- C54 titanium disilicide in Fddd, uniaxial [001] strain of +1%: MS2 density of states N(E) averaged over approximately EF ± 0.2 eV 0.361 states/eV per atom
- Zr₂Nb₃C₂N₃ in I4mm, (100) biaxial strain, ε = +3%: r2SCAN density of states N(E) averaged over approximately EF ± 0.2 eV 0.358 states/eV per atom, energy difference ΔE with respect to the unstrained lattice 31.66 meV/atom, avg. in-plane stress (+ = tension) 13.98 GPa
- cubic tin monophosphide: WC density of states N(E) averaged over approximately EF ± 0.2 eV 0.337 states/eV per atom, ⟨vF⟩ 13.39 10⁵ m/s
- Sn2Cd2P2IBr, sheet, on the lattice of Sn2Ge2P2IBr: PBEsol average nearest-neighbour interatomic distance 2.640 Å, thickness excluding van der Waals radii 10.10 Å, mean distance between the cadmium site and the 3 closest atoms 2.510 Å
- FeCoGeSi in P2₁, biaxially strained by +1.5% in the (001) plane, cell otherwise fixed: PBE magnetization M 0.3 μB per atom
- SrLaZnSbO₆ in F4̄3m: PBEsol min. optical phonon freq. at Γ (imag. as negative) -218.5 cm-1
- Zn₅S₄Se in R3m, uniaxial [11̄00] strain of +0.5%: PBEsol electron effective mass m* 0.15 mₑ
- Pt6PbSb in P4/mmm: PBE cell volume per atom 17 Å³ per atom
- Cd₂TeSe in P4̄m2, biaxially strained by -3.6% in the (110) plane, cell otherwise fixed: PBEsol electron effective mass m* 0.06 mₑ
- rock-salt YSb in Fm-3m: PBE length of lattice vector a 6.194 Å, density 5.889 g/cm3, average nearest-neighbour interatomic distance 3.097 Å; vs expt.: a = 6.165 Å (diffraction), density 5.97 g/cm³ (298 K)
- Sr₄CuCoN₄ in C2/m, (001) biaxial strain, ε = +1%: RPBE cell volume per atom 19 Å³ per atom
- Ti2S3Se, sheet, -2% uniaxial strain along a shortest lattice vector: MACE-MPA-0 (machine-learned potential) energy difference ΔE with respect to the unstrained lattice 2.716 meV/atom, σ2D (uniaxial, tensile positive) -1.284 N/m
- ZrWMo in Imma, (001) biaxial strain, ε = +1%: PBEsol calculated band gap Eg 0.0 eV
- K₃CrF₆ in Fm3̄m: PBE+U length of lattice vector a 8.906 Å; vs expt.: a = 8.54 Å (cubic, X-ray powder diffraction)
- PdAg4Cd2Au in R-3m: MACE-MPA-0 (machine-learned potential) elastic stiffness coefficient c11 145.0 GPa, elastic stiffness coefficient c12 74.06 GPa, elastic stiffness coefficient c13 53.15 GPa, elastic stiffness coefficient c33 163.2 GPa, elastic stiffness coefficient c44 15.29 GPa
- ScSbSeTe2, sheet, +2% biaxial strain in its plane: LDA (remark: doubtful) electron affinity χ 4.3 eV